Simulation summary

HfZrTi₂Se₈ (Pmm2); PBEsol; theoretical density: 6.505 g/cm3; average nearest-neighbor distance ⟨dNN⟩: 2.652 Å; a: 4.830 Å; lattice parameter b: 6.543 Å; c-axis lattice parameter: 8.055 Å; avg. NN distance at the Se site (10 neighbors): 3.024 Å
AuAlS₂ (R3m); PBEsol; V/N: 22 Å³ per atom
BaGeMoO₆ (P312); rVV10; enthalpy of formation: -2.3 eV/atom
LiScS2 (P-6m2); MACE-MPA-0 (machine-learned potential); lowest optical phonon frequency at Γ (imaginary shown as negative): 93.96 cm⁻¹
YSc2GaN4 (P4/mmm), +1.5% biaxial strain in the (001) plane, other dimensions held; PBE; hole eff. mass (directional harmonic avg.): 0.352 m_e; ΔE vs. the undeformed cell: 5.964 meV atom⁻¹; average in-plane stress (tensile positive): 5.208 GPa
Pb₃MgO₄ (P4/mmm); LDA; V/N: 16 Å³ per atom
Ba2ZrTiO6 (P4/mmm), +1% biaxial strain in the (100) plane; PBEsol; lowest optical phonon frequency at Γ (imaginary shown as negative): -307.2 cm⁻¹
TaN (P-62m), -1.5% biaxial strain in the (10-10) plane; PET-OMat-S (machine-learned potential); ΔE vs. the undeformed cell: 10.03 meV atom⁻¹; average in-plane stress (tensile positive): -9.373 GPa
Sn₃Zr₃C₄Ge₂ (P3m1); rev-vdW-DF2; V/N: 20 Å³ per atom
ordered Sn₀.₂₅Ge₀.₇₅ (P3m1); r2SCAN; V/N: 26 Å³ per atom
Ta₂NbCN₂ (P3m1); PET-OMAD-S (machine-learned potential); V/N: 11 Å³ per atom
Zn₂Cd₃Sn₃O₈ (C2); PBE+D3; electron effective mass m*: 0.91 m_e
K₅CuSb₂ (R3̄m), ε_biax = +2.4% in the (0001) plane, all other strains zero; PET-OMat-S (machine-learned potential); ΔE vs. the undeformed cell: 5.288 meV atom⁻¹; average in-plane stress (tensile positive): 0.902 GPa
TaNb₂WRu₂ (P4mm); SevenNet-l3i5 (machine-learned potential); enthalpy of formation: -0.2 eV/atom
ordered Ga₀.₆Al₀.₄Sb (I4̄m2); LAK; hole eff. mass (directional harmonic avg.): 0.129 m_e
t-Te; SevenNet-l3i5+D3(BJ) (machine-learned potential); V/N: 32 Å³ per atom [observed: volume 33.77 Å³/atom (diffraction)]